DFT (PBEsol) predicts that D022 Ga$_3$Nb (+0.75% biaxial strain parallel to (001)) has a lattice parameter a of 3.802 angstrom, a c lattice constant of 8.650 angstrom, a density of 8.025 g/cm³, a nearest-neighbor distance averaged over all atoms of 2.688 angstrom, a shortest Nb–neighbor distance in the first coordination shell of 2.688 angstrom and a largest Nb–ligand distance in the first coordination shell of 2.879 angstrom. In experiments on unstrained Ga3Nb (I4/mmm), a = 3.79, c = 8.74 Å (diffraction). DFT (PBEsol) gives NaNO$_2$ (sodium nitrite) [Imm2, no. 44] (under +0.75% shear between [010] and [100]) a G$_H$ of 11.64 GPa, an E$_{VRH}$ of 30.49 GPa, a strain energy of 0.023 meV/atom, a shear component of the stress tensor of 0.081 GPa and an isotropic Poisson ratio (VRH) of 0.310.